Simulation summary

A two-dimensional structure of yttrium monofluoride (YF) was studied in PBEsol, where its work function equals 3.0 eV.

Within PET-OMat-S (machine-learned potential), LaTaO4 [P-4m2] (at 3 GPa) is found to have a volume of 12 Å³ per atom. Experiment gives LaTaO4 (Cmc21) at ambient pressure a volume of 13.63 Å³/atom (diffraction).

orthorhombic Fe$_2$PtNi$_9$ [Cmmm] (under uniaxial strain of -0.8% in the [100] direction) was studied in PBEsol, where its net magnetic moment equals 0.9 μB per atom.

W2SSe2Te [P3m1] (P3m1 order with 0% unlike pairs) was studied in r²SCAN+D3(BJ), where its lattice constant a equals 3.321 Å, its lattice constant c equals 13.15 Å, its density equals 9.056 g/cm³ and its mean distance to the nearest neighbour equals 2.526 Å.

trigonal Ga$_3$As$_2$Sb [P3m1] was studied in SevenNet-l3i5 (machine-learned potential), where its lowest optical phonon at the zone centre (negative if imaginary) equals 47.83 cm⁻¹.

ScTaSe₂Te₂ [No. 156] (uniaxial strain ∥ [112̄0]: +2%) was studied in PBE+D3(BJ), where its volume equals 25 Å³ per atom.

Within PBE, cubic perovskite europium titanium oxide is found to have a lattice constant a of 3.928 Å, a density of 6.792 g/cm³ and a mean distance to the nearest neighbour of 2.127 Å. In experiments on EuTiO3 (Pm-3m), a = 3.905 Å (cubic perovskite) and the density is 6.952 g/cm³ (perovskite type, X-ray cell volume).

rhombohedral CoCu$_3$ [R$\bar{3}$m] was studied in EAM (force field), where its volume equals 12 Å³ per atom.

Within PET-OMat-S (machine-learned potential), tetragonal Nb$_2$RuCu [P4/mmm] is found to have a bulk modulus of 189 GPa.

rhombohedral Zn$_2$SnSiO$_6$ [R3] was studied in PBEsol, where its mean electron effective mass equals 0.25 electron masses.

orthorhombic Sn$_2$GeSi [Pmm2] ((001)-plane biaxial strain: +2%, cell clamped out of plane) was studied in GFN1-xTB (tight binding), where its energy relative to the unstrained cell equals 10.02 meV/atom and its mean in-plane stress, positive in tension equals 2.776 GPa.

Within SevenNet-0 (machine-learned potential), CuNi3 [Pm-3m] is found to have a volume of 11 Å³ per atom.

Within r²SCAN+rVV10, Hf3ZrO8 [Pmm2] (+3% biaxial strain in the (010) plane) (remark: doubtful) is found to have a hole mass (harmonic mean over directions) of 1.315 m_e.

Within PBE, a sheet of TiSn2S6 is found to have a formation energy of -0.6 eV per atom.

orthorhombic NbPS [Immm] (under uniaxial strain of +0.5% in the [100] direction) was studied in PBEsol, where its longest distance from P to its first shell of neighbours equals 2.571 Å and its mean transverse strain equals -0.124 %.

rhombohedral MgCdTe$_2$ [R3m] was studied in SevenNet-l3i5 (machine-learned potential), where its volume equals 36 Å³ per atom.

Within r²SCAN, SrMg3 [P63/mmc] (+1.5% biaxial strain in the (0001) plane) is found to have a volume of 31 Å³ per atom.

Within WC, orthorhombic titanium orthosilicate (TiSiO$_4$) [Cmmm] is found to have a hole mass (harmonic mean over directions) of 1.796 m_e.

Within PBEsol, Ti2Mo2CN [I-4m2] (at 6 GPa) is found to have a volume of 12 Å³ per atom.

Within PBEsol, trigonal Nb$_2$B [P$\bar{3}$m1] (at the lattice parameters of Nb$_2$C) is found to have a mean distance to the nearest neighbour of 2.221 Å and a mean distance from the B site to its 6 nearest neighbours of 2.221 Å.

Within HSE06+D3(BJ), rhombohedral In$_2$Al$_3$P$_2$As$_3$ [R3m] (at 4 GPa) is found to have a computed band gap of 1.4 eV.

Within PBEsol, orthorhombic AuGaZr$_2$O$_6$ [Pmm2] is found to have a formation energy of -2.2 eV per atom.

rhombohedral ZrTi$_4$Nb$_3$N$_8$ [R3m] (under uniaxial strain of +2% in the [0001] direction) was studied in PET-OMAD-S (machine-learned potential), where its volume equals 10 Å³ per atom.

A two-dimensional structure of vanadium(IV) sulfide (VS$_2$) (in-plane ε$_{xx}$ = ε$_{yy}$ = +2%) was studied in PBEsol+U, where its lowest optical phonon at the zone centre (negative if imaginary) equals 202.8 cm⁻¹.

trigonal Hg$_3$S$_2$Se [P3m1] (at 4 GPa) was studied in PET-OMAD-S (machine-learned potential) (remark: without LO-TO splitting), where its highest zone-center phonon frequency equals 295 cm⁻¹.

K4ZnAsP [R3m] (+1.5% uniaxial strain along [11-20]) was studied in r²SCAN, where its lattice constant a equals 5.687 Å, its lattice constant c equals 26.43 Å, its density equals 2.184 g/cm³, its mean distance to the nearest neighbour equals 2.858 Å, its shortest distance from Zn to its first shell of neighbours equals 2.192 Å and its longest distance from Zn to its first shell of neighbours equals 2.289 Å.

Within MS2, low quartz (silicon(IV) oxide) (under biaxial strain of -2% in the (0001) plane) is found to have a volume of 12 Å³ per atom. Measurements on unstrained SiO2 (P3221) find a volume of 12.56 Å³/atom (298 K, diffraction).

half-Heusler MgAuSn (+2.4% axial strain along [110] at fixed cross-section) was studied in PBEsol, where its mean distance to the nearest neighbour equals 2.789 Å, its shortest distance from Sn to its first shell of neighbours equals 2.791 Å and its longest distance from Sn to its first shell of neighbours equals 2.813 Å.

cubic Fe$_3$Sn [Fm$\bar{3}$m] was studied in PBEsol, where its net magnetic moment equals 1.5 μB per atom. Experiment gives Fe3Sn (P63/mmc) a saturation moment per atom of 1.7 μB (single crystal, 2 K, SQUID magnetometry).

Within r²SCANh, BaSrHfTiO6 [F-43m] (-2.25% biaxial strain in the (001) plane) is found to have a computed band gap of 3.8 eV.

trigonal HfPb$_5$C$_3$Ge$_3$ [P3m1] (at 4 GPa) was studied in PBEsol, where its change in volume equals -5.434 %.

Within PBEsol+D3, a two-dimensional structure of Al$_4$TeSe$_2$S (remark: doubtful) is found to have an ionization potential of 5.3 eV.